Calculated properties

formula & symmetry & case & functional & remark & result & measured \\
\hline
Co$_{13}$Ga$_3$ & Amm2, No. 38 & - & r²SCAN & - & width of the hyperbolic range of photon energy 0.00 eV; chroma C* 6; lightness L* 82.6; redness a* 0.00; yellowness b* 6; least plasma energy over polarisations 4.07 eV & - \\
Fe$_2$Co$_3$Si(100) slab & Cmmm, No. 65 & - & r²SCAN & - & work function 4.9 eV & - \\
Hf$_4$GaC$_3$(10$\bar{1}$0) slab & P6$_3$/mmc, No. 194 & - & r²SCAN & - & work function 3.6 eV & - \\
IrAl$_3$(10$\bar{1}$1) slab & P6$_3$/mmc, No. 194 & - & r²SCAN & - & surface energy 1.3 J/m2 & - \\
YBiCr2O8 & F222 & gap: HSE06, wavelength: 193, thickness: 500 & r²SCAN+U with independent particles and HSE06's gap, where absorption reaches 1 per μm & by direct transitions alone, 0.04 eV above the indirect gap & photon energy at which absorption reaches 1 per μm 1.70 eV & - \\
Mg$_2$Sn$_3$O$_8$ & P6$_3$mc, No. 186 & - & r²SCAN & - & net magnetic moment 0.0 μB/atom & - \\
GeSeS & I2$_1$2$_1$2$_1$, No. 24 & - & r²SCANh & - & net magnetic moment 0.0 μB/atom & - \\
Co$_2$Mn$_3$O$_8$ & Pmn2$_1$, No. 31 & - & r²SCAN & - & volume 10 Å³/atom & volume 10.16 Å³/atom (diffraction) \\
chalcopyrite TlCuS$_2$ & I$\bar{4}$2d, No. 122 & - & r²SCAN & - & formation energy -0.3 eV/atom & formation enthalpy -98.61 kJ/mol (298 K, EMF with liquid electrolyte) \\
Sr$_5$Ti$_5$O$_{13}$ & P$\bar{1}$, No. 2 & - & r²SCAN & - & formation energy -3.2 eV/atom & - \\
Na$_3$LaO$_3$ & Pm$\bar{3}$m, No. 221 & - & r²SCAN & - & electronic permittivity by r2SCAN 3.37 & - \\
YScO2(O2) & Cm & - & r²SCAN, from the elastic constants & - & longitudinal sound speed of a polycrystal 7.62 km/s; shear sound speed of a polycrystal 4.00 km/s; Debye temperature from the elastic constants 579 K & - \\
Co(SCN)$_2$ (cobaltous thiocyanate) & C2/m, No. 12 & (11$\bar{2}$) surface plane & r²SCAN & - & surface energy 0.1 J/m2 & - \\
HoZnAsO & R-3m & - & r²SCAN+rVV10 & - & formation energy -2.1 eV/atom & - \\
chalcopyrite-type CuPN$_2$ & - & - & r²SCANh & - & calculated least direct gap 3.31 eV; density 5.34 g/cm³; energy above competing phases -18 meV/atom & - \\
KAlO$_2$ (potassium metaaluminate) & Fd$\bar{3}$m, No. 227 & - & G₀W₀@r²SCAN & - & calculated least direct gap by G0W0 with spin-orbit coupling 6.07 eV; calculated excess of the least direct gap over the band gap by G0W0 with spin-orbit coupling 0.00 eV & - \\